We ran PBEsol on Ag4HfSe2S2 in P-421m and found that its calculated density is 6.577 g/cm³, its average nearest-neighbor distance ⟨d_NN⟩ is 2.502 angstrom, its a-axis length is 6.056 angstrom, its unit-cell parameter c is 11.46 angstrom and its average nearest-neighbor distance at the 4-coordinate Hf site is 2.478 angstrom.
We ran rev-vdW-DF2 on Mg3GeO4 in Cm (under biaxial strain of +3% in the (010) plane) and found that its a-axis length is 4.412 angstrom, its b-axis lattice constant is 4.169 angstrom, its unit-cell parameter c is 10.09 angstrom, its calculated density is 3.821 g/cm³, its average nearest-neighbor distance ⟨d_NN⟩ is 2.022 angstrom and its shortest Ge nearest-neighbour distance is 1.902 angstrom.
We ran EAM (force field) on MoCoAl10 in R-3 (remark: doubtful: it relaxed to a cell whose proportions differ from the given one's by over 8%) and found that its average volume per atom is 16.3 Å3/atom.
We ran r2SCAN on ScB5P6 in Amm2 and found that its near-Fermi-level density of states (DOS, window half-width ≈ 0.4 eV) is 0.190 states/eV per atom.
We ran r2SCAN on CdZnO2 in P3m1 (+3% biaxial strain in the (0001) plane) and found that its average volume per atom is 14.4 Å3/atom.
When Ti3Al3C5 in P63/mmc is calculated with PBEsol, the formation energy from the elements is -0.49 eV atom⁻¹.
When Pb2CGe in P3m1 is calculated with MACE-MPA-0 (machine-learned potential), the C44 is 18.32 GPa, the Poisson's ratio ν_H in the Hill approximation is 0.339, the polycrystalline longitudinal sound velocity is 2.975 km s⁻¹, the transverse elastic wave velocity in the polycrystal is 1.469 km s⁻¹ and the Debye temperature derived from elastic moduli is 168.0 K.
When orthorhombic SnSe in Pnma is calculated with rev-vdW-DF2, the lowest optical phonon frequency at Γ (imaginary shown as negative) is 28.40 cm^-1.
When CdZnSeTe in P3m1 (uniaxial [11-20] strain of +1.6%) is calculated with Stillinger-Weber (force field) (remark: without LO-TO splitting), the maximum zone-center phonon frequency (no LO-TO splitting) is 300 cm^-1.
When Si2CGe in Cm (+3.6% shear strain between [010] and [001]) is calculated with PBEsol, the calculated band gap is 0.00 eV.
When PdRh3 in Pm-3m is calculated with PBE, the near-Fermi-level density of states (DOS, window half-width ≈ 0.2 eV) is 1.971 states/eV per atom.
We ran CHGNet 0.3.0 (machine-learned potential) on Mg2CdZn5Se8 in R3m (under biaxial strain of -2% in the (0001) plane) and found that its average volume per atom is 24.7 Å3/atom.
When rock-salt NaI (external pressure of 0.5 GPa) is calculated with r2SCAN, the average volume per atom is 32.6 Å3/atom. As measured, NaI (Fm-3m) at ambient pressure has a volume of 33.90 Å³/atom (diffraction).
When Al2InGaO6 in P-3m1 is calculated with MACE-MPA-0+D3(BJ) (machine-learned potential), the average volume per atom is 10.3 Å3/atom.
We ran PBE+D3(BJ) on RbAgSe in F-43m (remark: doubtful: it includes the strain energy of another functional's geometry) and found that its formation energy from the elements is -0.31 eV atom⁻¹.
When Hf2SnSiO8 in I-4m2 is calculated with LDA, the CBM effective mass is 0.55 m0.
When NaGaSeTe in R3m is calculated with LDA, the near-Fermi-level density of states (DOS, window half-width ≈ 0.2 eV) is 0.811 states/eV per atom and the ⟨v_F⟩ is 3.726 10⁵ m/s.
When a sheet of FeSe (+0.5% biaxial strain in its plane) is calculated with PBEsol (remark: doubtful; without LO-TO splitting), the maximum zone-center phonon frequency (no LO-TO splitting) is 344 cm^-1.
When WCl6 in Im-3m (+1% biaxial strain in the (001) plane) is calculated with GW (G₀W₀@PBE), the calculated lowest direct band-gap energy E_dir is 4.125 eV.
When AgYNF in P3m1 is calculated with PBE+D3(BJ), the average volume per atom is 16.6 Å3/atom.
When InGaP2 in P3m1 (uniaxial [0001] strain of +2%) is calculated with r2SCAN, the average volume per atom is 23.2 Å3/atom.
We ran MACE-MPA-0 (machine-learned potential) on wurtzite AlSb in P63mc (in the GaSb lattice) and found that its bulk modulus K is 54 GPa. Experimentally, unstrained AlSb (zincblende, F-43m) has a bulk modulus of 58 GPa.
We ran LDA on KScTi2O6 in P4/mmm and found that its hole conductivity effective mass (directional harmonic mean) is 1.069 m0.
We ran r2SCAN on TiTaMo2 in P4/mmm and found that its formation energy from the elements is -0.09 eV atom⁻¹.